First-principles data

[HSE06@PBE] CdMgBr2I2 in Pmm2: calculated E_g = 3.18 eV
[PBE] AlB2-type VB2 in P6/mmm (remark: without LO-TO splitting): highest optical phonon frequency at Γ = 922 cm-1
[PBE] orthorhombic In3Al2P2Sb3 in Imm2, no. 44: formation energy from the elements = -0.17 eV/atom
[LDA] rhombohedral Y2Pt2SiTe in R3m, no. 160 (remark: doubtful): D(E) averaged from about 0.2 eV below to about 0.2 eV above E_F = 0.041 states/eV per atom
[PBE] Cu2ScAlO4 in P2/m: m_e* = 0.74 mₑ
[LDA] cubic Ba2ZrTiO6 in Fm-3m, no. 225, (001) biaxial strain, ε = +1.5%: hole effective mass (harmonic mean over directions) = 1.150 mₑ, energy difference ΔE with respect to the unstrained lattice = 6.932 meV/atom, avg. in-plane stress (+ = tension) = 5.442 GPa
[SevenNet-0 (machine-learned potential)] Ti2VCu3 in P3m1, at 15 GPa: cell volume per atom = 12.3 Å^3/atom
[HSE06] tetragonal SnVGe2 in P-4m2, no. 115: total magnetic moment per atom = 0.25 Bohr magnetons per atom
[PBEsol] orthorhombic Al4PAs2Sb in Pmm2, no. 25, +2.4% strain along [100], no Poisson relaxation: energy difference ΔE with respect to the unstrained lattice = 5.131 meV/atom, uniaxial tensile stress (negative in compression) = 2.892 GPa
[r2SCAN] tetragonal TiHfCN in P4/mmm, no. 123, (001) biaxial strain, ε = +2.25%: cell volume per atom = 11.3 Å^3/atom
[PBEsol] rhombohedral Cs4BaBr6 in R-3c, no. 167, +3.6% strain along [11-20], no Poisson relaxation: energy difference ΔE with respect to the unstrained lattice = 3.551 meV/atom, uniaxial tensile stress (negative in compression) = 0.724 GPa
[PET-MAD-S 1.6 (machine-learned potential)] orthorhombic Hf2CN in Pmmn, no. 59, (100) biaxial strain, ε = -1.6%: cell volume per atom = 11.8 Å^3/atom
[PW91] SnGeSSe, atomically thin sheet (remark: doubtful): CBM depth below vacuum = 3.90 eV
[PET-MAD-S 1.6 (machine-learned potential)] orthorhombic HfSi in Cmmm, no. 65, same cell size and shape as TiSi (remark: without LO-TO splitting): highest optical phonon frequency at Γ = 409 cm-1
[PET-MAD-S 1.6 (machine-learned potential)] monoclinic HfTiIr2Si4 in Pm, no. 6, uniaxially strained by -3% along [010]: cell volume per atom = 14.7 Å^3/atom
[optB88-vdW] Au2ClBr in P3m1 (remark: without LO-TO splitting): highest optical phonon frequency at Γ = 274 cm-1
[optB88-vdW] trigonal TaMoSTe3 in P3m1, no. 156: D(E) averaged from about 0.2 eV below to about 0.2 eV above E_F = 0.587 states/eV per atom
[r2SCAN] cubic TiSiO4 in F-43m, no. 216 (remark: doubtful): m_e* = 3.85 mₑ
[PBE] GeSiO4 in Cmmm, -1% biaxial strain in the (100) plane: lattice constant a = 6.148 Å, b = 6.140 Å, c lattice constant = 2.773 Å, calculated density = 5.226 g/cm3, avg. NN distance r_NN = 1.816 Å, shortest O nearest-neighbour distance = 1.793 Å
[LDA] monoclinic InBAl2As4 in Pm, no. 6, uniaxially strained by -2.4% along [100]: calculated direct band gap = 0.519 eV
[SCAN] rhombohedral ScAlO3 in R3c, no. 161, same cell size and shape as GaAlO3: calculated E_g = 5.58 eV
[MEAM (force field)] μ-Nb6Fe7 in R-3m, +2% biaxial strain in the (0001) plane: energy difference ΔE with respect to the unstrained lattice = 8.079 meV/atom, avg. in-plane stress (+ = tension) = 4.393 GPa
[PBEsol] monoclinic RuNiSi2 in P21, no. 4, +2% strain along [010], no Poisson relaxation: energy difference ΔE with respect to the unstrained lattice = 4.674 meV/atom, uniaxial tensile stress (negative in compression) = 6.296 GPa
[SevenNet-0 (machine-learned potential)] monoclinic Pt3Ag5 in Pm, no. 6: cell volume per atom = 16.9 Å^3/atom
[PET-OMAD-S (machine-learned potential)] trigonal Ga2AlP2As in P3m1, no. 156, (0001) biaxial strain, ε = -1.2%: energy difference ΔE with respect to the unstrained lattice = 3.231 meV/atom, avg. in-plane stress (+ = tension) = -2.079 GPa
[optB88-vdW] trigonal VSnSe2S2 in P3m1, no. 156, -4.5% strain along [1-100], no Poisson relaxation: D(E) averaged from about 0.2 eV below to about 0.2 eV above E_F = 0.324 states/eV per atom, spin polarization P close to the Fermi level = 60.86 %, maximum local spin moment = 1.150 μ_B
[PBE+U] cubic Sr2ZrMnO6 in Fm-3m, no. 225: total magnetic moment per atom = 0.00 Bohr magnetons per atom
[PBE] orthorhombic TiNiSi, uniaxially strained by +1.5% along [010]: cell volume per atom = 13.3 Å^3/atom [experiment: unstrained TiNiSi (Pnma): volume = 13.19 Å³/atom (diffraction)]
[HSE06@PBE] MgSn5O6 in P4mm: calculated direct band gap = 2.012 eV
[SevenNet-0 (machine-learned potential)] orthorhombic Hf3ZrN4 in Cmmm, no. 65, (001) biaxial strain, ε = -1%: cell volume per atom = 11.7 Å^3/atom
[PBE] tetragonal W3MoO12 in P4mm, no. 99: lattice constant a = 5.348 Å, c lattice constant = 8.045 Å, calculated density = 6.057 g/cm3, avg. NN distance r_NN = 1.831 Å, shortest W nearest-neighbour distance = 1.751 Å, longest W bond length in the first coordination shell = 1.916 Å
[PBE] ZrTiSn2S8, atomically thin sheet, +3% in-plane biaxial strain: avg. NN distance r_NN = 2.535 Å, thickness between the outermost atoms = 2.875 Å, shortest S nearest-neighbour distance = 2.477 Å, longest S bond length in the first coordination shell = 2.662 Å